We ran HSE06 on Ca₂TiVO₆ in #11 and found that its theoretical least direct gap is 2.24 eV.
We ran HSE06 on NaSb₃O₄Br₂ in #38 and found that its theoretical least direct gap is 3.46 eV, its theoretical band gap with spin-orbit coupling is 2.38 eV and its theoretical least direct gap with spin-orbit coupling is 3.42 eV.
When KGeVS₃ in #11 is calculated with HSE06, the theoretical least direct gap is 0.93 eV.
When Rb2CeUO6 in Fm-3m is calculated with HSE06, the theoretical least direct gap is 3.63 eV, the theoretical band gap with spin-orbit coupling is 3.07 eV and the theoretical least direct gap with spin-orbit coupling is 3.07 eV.
We ran HSE06 on NdMoReO₈ in #14 (remark: 4f levels left out) and found that its theoretical least direct gap is 4.96 eV, its theoretical band gap with spin-orbit coupling is 4.87 eV and its theoretical least direct gap with spin-orbit coupling is 4.88 eV.
We ran HSE06 on manganese(II) selenite in #14 and found that its theoretical least direct gap is 4.34 eV.
We ran HSE06 on Na3AsOS3 in Cmc21 and found that its theoretical least direct gap is 3.40 eV and its theoretical band gap with spin-orbit coupling is 3.40 eV.
When BaMg₂H₆ in #123 is calculated with HSE06, the theoretical least direct gap is 3.89 eV and the theoretical band gap with spin-orbit coupling is 3.48 eV.
We ran HSE06 on SrGdCuTeS₂ in #63 and found that its theoretical least direct gap is 1.53 eV and its theoretical band gap with spin-orbit coupling is 1.46 eV.
When Ba₂SrO₃ in #71 is calculated with HSE06, the theoretical least direct gap is 3.54 eV and the theoretical band gap with spin-orbit coupling is 3.52 eV.
When C₄H₆ClN₃Zn in #14 is calculated with HSE06, the theoretical least direct gap is 6.15 eV and the theoretical band gap with spin-orbit coupling is 6.14 eV.
We ran r2SCAN on Rb₂AgPu₃O₁₂ in #166 and found that its theoretical least direct gap is 1.06 eV and its theoretical band gap with spin-orbit coupling is 0.71 eV.
We ran HSE06 on Ag3NbO4 in C2/c and found that its theoretical least direct gap is 2.56 eV and its theoretical band gap with spin-orbit coupling is 2.08 eV.
We ran HSE06 on ZnSnP2 in P-4m2 and found that its theoretical least direct gap is 1.35 eV, its theoretical band gap with spin-orbit coupling is 1.26 eV and its theoretical least direct gap with spin-orbit coupling is 1.32 eV. Experiment gives ZnSnP2 (I-42d) a band gap of 1.69 eV (295 K, band-to-band photoluminescence). Experiment gives ZnSnP2 (chalcopyrite, I-42d) a band gap of 1.45 eV (300 K, direct, undoped).
We ran HSE06 on C28H22Br4O4 in P-1 and found that its theoretical least direct gap is 1.36 eV and its theoretical band gap with spin-orbit coupling is 1.32 eV.
When NaPuMoO₄(SeO₄) in #82 is calculated with HSE06, the theoretical least direct gap is 2.67 eV.